Calculated properties

Task: estimate the MS2 result for cubic CsGeCl3 [Pm-3m].
Answer: calculated minimum vertical band gap 1.005 eV

Q: What does PBE+U give for K2MnP2O7 [P-421m]?
A: The highest spin moment of any atom is 4.620 μ_B.

Q: What does DFT (r2SCAN) give for MgSr2TeO6 [Fm-3m] (lattice parameters set to MgBa2TeO6 values)?
A: The average nearest-neighbor distance ⟨d_NN⟩ is 2.147 Å and the mean Sr-site bond distance (CN = 12) is 2.879 Å.

Task: estimate the r2SCAN+D3(BJ)-ATM+SOC result for HfZrMo4 [F-43m] (under an applied pressure of 5 GPa).
Answer: atomic volume 17.5 Å³ per atom

Task: estimate the DFT (PBE) result for Pb4Ti2Sb2O13 [Imm2] (-1.5% biaxial strain in the (100) plane).
Answer: E_strain 5.268 meV/atom and direction-averaged in-plane stress σ_ip (positive for tension) -3.837 GPa

Task: estimate the DFT-LDA result for a sheet of MoSSe.
Answer: calculated band gap E_g 1.56 eV

Task: estimate the PW91 result for Pd3Ni5Si8 [Pm] (biaxially strained by +3% in the (010) plane, cell otherwise fixed).
Answer: average DOS within approximately ±0.4 eV of the Fermi level 0.328 states/eV per atom

When unstrained Li2O (antifluorite, Fm-3m) is measured, the highest zone-centre phonon is 520 cm⁻¹ (powder, Raman spectroscopy).
Q: What does rigid-ion Morse (force field) give for Li2O [Fm-3m] (+3.6% biaxial strain in the (110) plane) (remark: without LO-TO splitting)?
A: The top zone-centre optical mode is 531 cm-1.

When MgGeO3 (phase not stated) is measured, the formation enthalpy is -1208.3 kJ/mol (298 K).
Q: What does LAK give for clinopyroxene MgGeO3 [C2/c] (remark: doubtful: it includes the strain energy of another functional's geometry)?
A: The formation energy from the elements is -2.41 eV atom⁻¹.

Task: estimate the MACE-MPA-0 (machine-learned potential) result for SnGe3Se3Te [P4/mmm] (remark: without LO-TO splitting).
Answer: top zone-centre optical mode 154 cm-1

Q: What does DFT (PBEsol) give for Pb3Ti2SnO9 [Pm] (+2.25% equibiaxial strain in (001))?
A: The atomic volume is 13.3 Å³ per atom.

Task: estimate the r2SCAN+D3(BJ) result for MnC2O6 [P21/c] (-2.4% biaxial strain in the (001) plane).
Answer: unit-cell parameter a 4.593 Å, lattice parameter b 6.552 Å, c 7.852 Å, volumetric mass density 2.490 g/cm3, average nearest-neighbor distance ⟨d_NN⟩ 1.351 Å and distance from oxygen to the closest atom in its first coordination shell 1.266 Å

Task: estimate the MACE-MPA-0 (machine-learned potential) result for MnFe2Pd [P-6m2].
Answer: atomic volume 12.5 Å³ per atom

Task: estimate the WC result for CdMgSSe [P3m1].
Answer: formation energy from the elements -0.95 eV atom⁻¹

Q: What does DFT (PBEsol) give for SrAg5 [P6/mmm]?
A: The ρ_0λ along c is 8.014 10⁻¹⁶ Ω m².

Task: estimate the DFT (PBEsol) result for HfNb3WC5 [R3m] (-0.5% equibiaxial strain in (0001)).
Answer: calculated band gap E_g 0.00 eV

Task: estimate the DFT-LDA result for B27 titanium monosilicide (under an applied pressure of 5 GPa).
Answer: average DOS within approximately ±0.2 eV of the Fermi level 0.280 states/eV per atom

Measurements on YP (Fm-3m) find a band gap of 1.0 eV.
Task: estimate the hybrid DFT (HSE06) result for YP (yttrium phosphide) [F-43m].
Answer: calculated band gap E_g 2.37 eV

Task: estimate the DFT (PBE) result for PbAl [R-3m].
Answer: volumetric mass density 7.580 g/cm3, average nearest-neighbor distance ⟨d_NN⟩ 3.264 Å, unit-cell parameter a 3.359 Å, c 15.75 Å and mean Pb-site bond distance (CN = 12) 3.311 Å

Q: What does DFT (PBEsol) give for a sheet of TaS2 (tantalum disulfide) (-1.5% equibiaxial in-plane strain)?
A: The average nearest-neighbor distance ⟨d_NN⟩ is 2.449 Å, the vertical distance between the top and bottom atoms is 3.150 Å, the distance from sulfur to the closest atom in its first coordination shell is 2.449 Å and the longest S bond length in the first coordination shell is 2.449 Å.

Task: estimate the DFT (PBE) result for a sheet of WTiMoS6 (in-plane uniaxial ε = +1%, ⊥ shortest lattice translation, other dimensions kept constant).
Answer: E_strain 1.002 meV/atom and in-plane uniaxial stress (+ tensile, − compressive) 1.129 N/m

Q: What does DFT (PBEsol) give for Zr3TiO8 [Amm2] (under an applied pressure of 12 GPa)?
A: The atomic volume is 10.2 Å³ per atom.

In the lab, Hf5Ge3 (P63/mcm) shows a band gap of 0 eV (metallic, no gap).
Q: What does DFT (r2SCAN) give for Hf5Ge3 [P6_3/mcm]?
A: The calculated band gap E_g is 0.00 eV.

When unstrained CsF (Fm-3m) is measured, the band gap is 9.9 eV.
Task: estimate the DFT (PBEsol) result for rock-salt CsF [Fm-3m] (+1.5% biaxial strain in the (001) plane).
Answer: calculated band gap E_g 5.23 eV